| Compound | Symmetry | Case | Method | Volume [Å³/atom] | experiment |
|---|---|---|---|---|---|
| B<sub>14</sub>Se<sub>2</sub>S<sub>3</sub> | Cm | - | r2SCAN+rVV10 | 12.1 | - |
| Pb<sub>3</sub>O<sub>2</sub>(SeO<sub>3</sub>) | Cmc2<sub>1</sub> | - | GGA-PBE | 22.2 | - |
| Ca2Co3Ru3B4 | Imm2 | - | r2SCAN meta-GGA | 11.9 | - |
| KSr<sub>3</sub>SiCl<sub>3</sub> | Pm-3m | - | HSEsol | 29.6 | - |
| nickel iodide NiI<sub>4</sub> | C2/m | - | r2SCAN+rVV10 | 33.4 | - |
| Ga(OH)<sub>3</sub>·H<sub>2</sub>O | Pc | nonmagnetic calculation | r2SCAN+rVV10 | 6.7 | - |
| Al2SiO4F2 | Cm | - | r2SCAN meta-GGA | 9.7 | Al2SiO4F2 (Pnma): volume 9.55 Å³/atom (293 K, diffraction) |
| Ti-Zn-Ga-Al compound Ti<sub>3</sub>ZnGa<sub>3</sub>Al<sub>3</sub> | Amm2 | - | r2SCAN meta-GGA | 15.2 | - |
| FrLuSiS4 | P212121 | - | HSEsol | 26.3 | - |
| orthorhombic perovskite CsCaI<sub>3</sub> | - | - | r2SCAN+rVV10 | 44.6 | - |
| strontium iron oxide Sr<sub>2</sub>Fe<sub>2</sub>O<sub>5</sub> | P4/mmm | - | r2SCAN+U | 13.0 | Sr2Fe2O5 (Ima2): volume 13.57 Å³/atom (diffraction) |
| strontium lanthanum niobium oxide Sr<sub>2</sub>LaNbO<sub>6</sub> | Pc | - | r2SCAN meta-GGA | 15.0 | - |